DFT results

At the r²SCAN+rVV10 level, Tl₂(BH₄)Br [R3m] shows a theoretical min. direct gap of 3.14 eV.

According to DFT-HSE06, CaCrN₂ [I4̄2d] has a theoretical min. direct gap of 0.27 eV.

At the DFT-HSE06 level, BaAg₂Cu₂S₃ [Cmcm] shows a theoretical min. direct gap of 2.13 eV.

At the DFT-HSE06 level, Zn₂SnTe₄ [I4̄] shows a theoretical min. direct gap of 1.24 eV, a density of 5.56 g/cm³ and an energy above the convex hull of competing phases of 18 meV per atom.

When PbI2 (P-3m1) is measured, the band gap is 2.55 eV. According to DFT-HSE06, lead iodide (PbI₂) [Pmmn] has a theoretical min. direct gap of 2.70 eV.

According to DFT-HSE06, K₂Sn₃S₆ [C2/m] has a theoretical min. direct gap of 1.53 eV.

Experiment gives AgGaO2 (Pna21) a band gap of 2.19 eV (powder). At the DFT-HSE06 level, beta-silver gallium oxide shows a theoretical min. direct gap of 1.94 eV.

According to DFT-HSE06, zinc tetracyanonickelate (ZnNi(CN)₄) [I4̄m2] has a theoretical min. direct gap of 4.31 eV.

According to DFT-HSE06, hafnium disulfide (HfS₂) [Fd3̄m] has a theoretical min. direct gap of 1.43 eV.

At the DFT-HSE06 level, lead(IV) iodide (PbI₄) [I4̄2m] shows a theoretical min. direct gap of 0.98 eV.

At the DFT-HSE06 level, Li₂GeSeS₂ [Cmc2₁] shows a theoretical min. direct gap of 3.51 eV.

At the DFT-HSE06 level, TlTaI₂Cl₆ [P1̄] shows a theoretical min. direct gap of 2.15 eV and a theoretical band gap including spin-orbit coupling of 1.88 eV.

According to DFT-r2SCAN, anhydrite-type sodium perchlorate has a theoretical min. direct gap of 6.97 eV.

According to r²SCAN+rVV10, KBaSb [P6₃/mmc] has a theoretical min. direct gap of 0.94 eV.

At the DFT-HSE06 level, Li₅InO₄ [I4̄2m] shows a theoretical min. direct gap of 4.58 eV.

At the DFT-PBEsol level, KTh2N3 [Immm] shows a theoretical min. direct gap of 0.92 eV.